Simulation summary

Formula; Space group; System; Theory; Result; measured
cubic Hf3In; Pm-3n, cubic; -; PET-OMAD-S (machine-learned potential); heat of formation -0.12 eV per atom; -
Rb2HfCl4Br2; I4/m; -; DFT (r2SCAN); cell volume per atom 31.5 A^3/atom; -
stannite Cu2ZnGeS4; I-42m; -1.5% biaxial strain in the (001) plane; DFT (PBEsol); theoretical Eg^dir 0.451 eV; unstrained Cu2ZnGeS4 (stannite, I-42m): band gap = 2.25 eV (300 K, direct)
orthorhombic magnesium molybdate (MgMoO4); Cmcm, orthorhombic; -; DFT (r2SCAN); theoretical Eg^dir 4.372 eV; MgMoO4 (C2/m): optical gap = 4.97 eV (the energy at which the edge's Urbach tails converge, from 100 to 500 K, by optical absorption, on a single crystal)
rhombohedral Sn3TeSe5; R3, rhombohedral; under biaxial strain of +1.5% in the (0001) plane, other dimensions fixed; rVV10; theoretical energy band gap 0.00 eV; -
trigonal CoBi2O6; P-31m, trigonal; -; PBEsol+SOC; "density of states within about 0.2 eV of the Fermi energy 0.373 states/eV per atom; largest local magnetic moment (spin contribution) 2.610 Bohr magnetons; maximum absolute local orbital moment 0.160 Bohr magnetons"; -
tetragonal SiTiN2O; I4mm, tetragonal; -; hybrid DFT (HSE06); theoretical energy band gap 3.46 eV; -
tetragonal InGaAl2N4; I-4, tetragonal; +3% biaxial strain parallel to (001); CHGNet 0.3.0 (machine-learned potential); frequency of the lowest Γ-point optical mode (negative values denote imaginary frequencies) 143.8 cm⁻¹; -
1T-Li2NiO2; -; -; BLYP; cell volume per atom 8.8 A^3/atom; Li2NiO2 (Immm): volume = 9.39 Å³/atom (diffraction)
A15 Ta3Au; -; -; rev-vdW-DF2; density of states within about 0.2 eV of the Fermi energy 1.488 states/eV per atom; -
tetragonal Sc4TiN4; I4/m, tetragonal; -; hybrid DFT (HSE06); theoretical energy band gap 0.00 eV; -
trigonal Cd6Zn2SSe7; P3m1, trigonal; +1.5% biaxial strain parallel to (0001); DFT (PBEsol); theoretical Eg^dir 0.610 eV; -
monoclinic MgAuAl4; C2/m, monoclinic; -; DFT (r2SCAN); density of states within about 0.2 eV of the Fermi energy 0.341 states/eV per atom; -
monoclinic PbGe2; Cm, monoclinic; -; SCAN; density of states within about 0.4 eV of the Fermi energy 0.124 states/eV per atom; -
monoclinic Y2C3N6; C2/m, monoclinic; under biaxial strain of -4.5% in the (001) plane, other dimensions fixed; HISS; frequency of the lowest Γ-point optical mode (negative values denote imaginary frequencies) 122.2 cm⁻¹; -
tetragonal Sr2MnSnO6; I4/m, tetragonal; under biaxial strain of +2.4% in the (001) plane, other dimensions fixed; PBEsol+DMFT; "largest local d moment surviving at long times in the paramagnet 3.007 Bohr magnetons; largest instantaneous d-electron local moment 3.204 Bohr magnetons"; -
SrZnInCdGa; C2; -; hybrid DFT (HSE06); theoretical energy band gap 0.00 eV; -
L21 TaRu2Al; -; -; DFT-LDA; density of states within about 0.2 eV of the Fermi energy 0.045 states/eV per atom; -
HfTiMoNi; P4mm; -; WC; theoretical energy band gap 0.00 eV; -
hexagonal Ti4O2PSe; P-6m2, hexagonal; -; DFT (PBEsol); heat of formation -1.77 eV per atom; -
tetragonal Cd2AsBr; I-42d, tetragonal; -; DFT (PBEsol); "hole eff. mass (directional harmonic avg.) 0.756 m_e; shear modulus (VRH average) 9.38 GPa; VRH-averaged elastic modulus E 25.82 GPa; C11 38.56 GPa; C12 31.66 GPa"; -
Sn4Ge7Si; P3m1; -; WC; density of states within about 0.4 eV of the Fermi energy 0.151 states/eV per atom; -
W2S3Te; P1; -; HSE06+D3(BJ); cell volume per atom 18.5 A^3/atom; -
rhombohedral InAl4N2As3; R3m, rhombohedral; -; DFT (PBEsol); heat of formation -0.34 eV per atom; -